Simulation summary

When a two-dimensional crystal of ordered W0.5Mo0.5O3 (-0.8% biaxial strain in its plane) is calculated with HSE12s, the calculated band gap is 2.76 eV.

We ran HSE06+D3(BJ) on C16H11ClO (P1) (+0.5% biaxial strain in the (001) plane) and found that its calculated smallest direct gap is 3.060 eV and its hole mass (harmonic mean over directions) is 2.662 m_e.

When In4AlPBi4 (Imm2) is calculated with HSE, the calculated band gap is 0.00 eV.

When BiSbSe3 (Cc) is calculated with LDA (remark: doubtful: it includes the strain energy of another functional's geometry), the formation energy is -0.21 eV/atom.

When TaSnSe2 (P6_3/mmc) is calculated with SevenNet-l3i5 (machine-learned potential), the formation energy is -0.63 eV/atom.

We ran mBEEF on AcCuTeO6 (P312) and found that its calculated band gap is 1.07 eV.

We ran GGA-PBEsol on MgAl2O4 (R3m) (-2.4% uniaxial strain along [11-20]) and found that its energy relative to the unstrained cell is 4.797 meV/atom and its uniaxial stress, positive in tension is -6.814 GPa.

We ran r2SCANh on K2PbF2I4 (I4/mmm) and found that its calculated smallest direct gap is 1.221 eV.

We ran GGA-PBEsol on Zr2Pd7 (C2/m) and found that its volume is 16.1 Å³/atom.

When Pt5CuP (P4/mmm) (-0.75% biaxial strain in the (001) plane) is calculated with r2SCAN-L, the density of states within about 0.2 eV of the Fermi level is 0.720 states/eV per atom.

When Fe4Pt3Ni (Pmmm) is calculated with GGA-PBEsol, the density of states within about 0.2 eV of the Fermi level is 0.686 states/eV per atom, the spin polarisation near the Fermi level is -30.14 %, the shear modulus (Hill average) is 105.1 GPa, the Young's modulus (Hill average) is 273.0 GPa, the largest spin moment on one atom is 2.882 μB and the Poisson's ratio (Hill average) is 0.299.

When BaCaMnCoO5 (I4/mmm) is calculated with MACE-MPA-0 (machine-learned potential), the volume is 13.1 Å³/atom.

When Sc2FeCo3 (R-3m) (-1.6% biaxial strain in the (0001) plane) is calculated with PBEsol+DMFT, the largest lasting moment of a d shell in the paramagnet is 1.075 μB, the largest instantaneous moment of a d shell is 2.012 μB and the mass enhancement of the quasiparticles is 1.932.

When ordered Zr0.5Ti0.5O2 (I4_1md) is calculated with rigid-ion Morse (force field), the volume is 11.7 Å³/atom.

We ran r²SCAN on LaIrCoO6 (P312) (at 4 GPa) and found that its density of states within about 0.2 eV of the Fermi level is 0.158 states/eV per atom, its spin polarisation near the Fermi level is -4.26 % and its largest spin moment on one atom is 1.351 μB.

We ran rSCAN on Na2InBiCl6 (R3) and found that its hole mass (harmonic mean over directions) is 1.843 m_e.

In experiments on Fe2P (P-62m), the band gap is 0 eV (metallic, no gap). We ran PBEsol+DMFT on Fe2P (I4/mcm) and found that its calculated band gap is 0.00 eV.

Measurements on unstrained GaSe (P63/mmc) find a smallest direct gap of 1.97 eV (powder, diffuse reflectance). We ran LDA on beta-GaSe (P6_3/mmc) (-1% uniaxial strain along [11-20]) and found that its calculated smallest direct gap is 0.914 eV.

When Cs2ReF2I4 (I4/mmm) is calculated with BEEF-vdW, the volume is 42.0 Å³/atom.

When Sc3TiO (Pm-3m) is calculated with SCAN (remark: not the ground state), the volume is 17.9 Å³/atom.

We ran PET-MAD-S 1.6 (machine-learned potential) on CaLaAgSe3 (P21/m) and found that its shear modulus (Hill average) is 19.15 GPa, its Young's modulus (Hill average) is 50.62 GPa, its Poisson's ratio (Hill average) is 0.322, its longitudinal speed of sound in a polycrystal is 3.682 km/s, its transverse speed of sound in a polycrystal is 1.888 km/s and its elastic Debye temperature is 209.9 K.

When perovskite YScO3 is calculated with r²SCAN, the longest distance from Sc to its first shell of neighbours is 2.130 Å.

When Ni12AlBi3 (P4/mmm) is calculated with GGA-PBEsol, the formation energy is -0.01 eV/atom.

We ran GGA-PBEsol on VAg5Zn4 (P4/mmm) and found that its volume is 15.1 Å³/atom.